First-principles data

rhombohedral AlInS₃(11-20) surface (R3c) (12.6 Å film) was studied in DFT (PBE), where its ionization potential equals 6.01 eV.
orthorhombic RuSeTe(1 0 0) surface (Pmn2₁) (9.8 Å film) was studied in DFT (PBE) (remark: doubtful: the gap is so narrow that the bands may be crossed or inverted), where its calculated band gap equals 0.03 eV.
monoclinic Sn₄Ni₃(1 1 0) surface (C2/m) (11.6 Å film) was studied in DFT (PBE), where its work function equals 4.37 eV.
Within PBE0@PBE, the (11-20) surface of Al2AsSb (P3m1) (8.4 Å film) is found to have a calculated band gap of 2.51 eV.
α-sodium disulfide was studied in DFT (PBEsol), where its V/N equals 21.9 Å³/atom. In experiments on NaS (R-3m), the volume is 26.23 Å³/atom (diffraction).
Within DFT (PBEsol), neutral Ti on the Ta site (TiTa) in tetragonal Al₃Co₃TaTi (P-4m2) (32-atom cell) is found to have a mean outward relaxation of the nearest neighbours around the defect of -0.019 Å and a largest displacement magnitude among host-lattice atoms of 0.028 Å.
Within DFT-LDA, TiBr3Cl (C2) (remark: doubtful: it includes the strain energy of another functional's geometry) is found to have an E_f of -1.58 eV/atom.
Within DFT (PBEsol), tetragonal Bi₂Fe₂CuAu (P-4m2) is found to have a density of states N(E) averaged over approximately E_F ± 0.2 eV of 0.955 states/eV per atom, a spin polarization near E_F of -56.45 % and a largest atomic spin magnetic moment of 2.648 Bohr magnetons.
The (001) surface of anatase-type ZrO2 (I41/amd) (13.5 Å film) was studied in SevenNet-0+D3(BJ) (machine-learned potential), where its surface energy σ equals 1.32 J/m2. When ZrO2 (amorphous) is measured, the mean surface energy is 0.7 J/m² (surface enthalpy, derived from experimental data).
Sn-site Sb (SbSn) in monoclinic SnSi₅C₆ (Cm) (1 in 4) was studied in DFT (r2SCAN), where its calculated largest energy gap near the Fermi level equals 1.285 eV and its calculated occupied-unoccupied gap equals 0.000 eV.
Within DFT (PBE), monoclinic Sn₄CuAu₃ (C2/m) is found to have a density of states N(E) averaged over approximately E_F ± 0.2 eV of 0.326 states/eV per atom.
A neutral Mg vacancy (VMg) in tetragonal Ga₃In₃LuMg (P-4m2) (32-atom cell) was studied in PBE+D4, where its density of states N(E) averaged over approximately E_F ± 0.4 eV equals 0.450 states/eV per atom.